DFT results

L21 ScCo2Sn, P = 15 GPa / HISS / calculated band gap 0.00 eV
NaCu2PSe4 [I-42m] / HLE17 / calculated band gap 1.40 eV
AgSbSe2 [Pnma] / DFT (r2SCAN) / calculated band gap 1.12 eV; vs experimental value: AgSbSe2 (Fm-3m): band gap 0.58 eV (298 K)
1T-vanadium(IV) selenide [P-3m1, no. 164], (0001) in-plane biaxial strain of +1.6% / DFT (PBEsol) / calculated band gap 0.00 eV
cubic barium dichloride [Fm-3m, no. 225] / r2SCAN50 / calculated band gap 9.58 eV
AlIn3N4 (aluminum indium nitride) [P-43m, no. 215] / hybrid DFT (HSE06) / calculated band gap 1.52 eV
PtGeS [P2_13, no. 198] / GAM / calculated band gap 0.82 eV
SrGeSeO6 [P312, no. 149], in the SrGeTeO6 lattice / DFT (PBEsol) / calculated band gap 2.16 eV
CsCl-type RuSi [Pm-3m], +1.12% shear strain between [110] and [001] / HISS / calculated band gap 0.00 eV; vs experimental value: unstrained RuSi (P213): band gap 0.26 eV (electrical transport)
CdAlSiN3 [P2_1, no. 4], (100) in-plane biaxial strain of -1.5% / GLLB-SC / calculated band gap 3.50 eV
W3Rh intermetallic [Pm-3m, no. 221] / SCAN / calculated band gap 0.00 eV
SnSi2 (tin silicide) [I4_1/amd, no. 141], (001) in-plane biaxial strain of -2.25% / r2SCANh (remark: doubtful) / calculated band gap 0.63 eV